We ran HISS on Hf2RhCu3Al2 (space group P3m1) and found that its calculated energy gap is 0.00 eV.
We ran DFT-LDA on Hg2CuTi-type CoMn2Ge (-2.25% biaxial strain in the (001) plane, other dimensions held) and found that its mL (most magnetic element) is 0.011 μB, its strain energy is 18.94 meV atom⁻¹ and its average in-plane stress (tensile positive) is -13.14 GPa.
When a two-dimensional crystal of Sn2TiSe6 (+1% biaxial strain in its plane) is calculated with r2SCAN meta-GGA, the strain energy is 1.885 meV atom⁻¹ and the average in-plane stress (tensile positive) is 0.785 N/m.
When CdTe (space group R-3m) is calculated with mTASK, the calculated energy gap is 1.49 eV. Experiment gives CdTe (cubic, F-43m) a band gap of 1.45 eV.
We ran GGA-PBEsol on PdPu (space group Pnma) and found that its b-axis lattice constant is 4.274 Å, its c lattice constant is 5.709 Å, its crystal density is 13.40 g/cc and its mean distance to the closest neighbouring atom is 2.846 Å. In experiments on it, a = 7.028, b = 4.751, c = 5.658 Å (diffraction, on the paper's own axes) and the density is 12.65 g/cm³ (FeB type, X-ray density, X-ray diffraction).
When PdSc5Si4 (space group P4/mmm) is calculated with AM05 (remark: doubtful: it includes the strain energy of another functional's geometry), the heat of formation is -0.60 eV per atom.
We ran GGA-PBEsol on Hf8Cr (space group I4/mmm) and found that its D(E) averaged from about 0.2 eV below to about 0.2 eV above EF is 1.494 states/eV per atom.
We ran GGA-PBEsol on Ni2PdCu3Fe6 (space group P4/mmm) (-0.75% biaxial strain in the (001) plane) and found that its atomic volume is 11.4 Å³ per atom.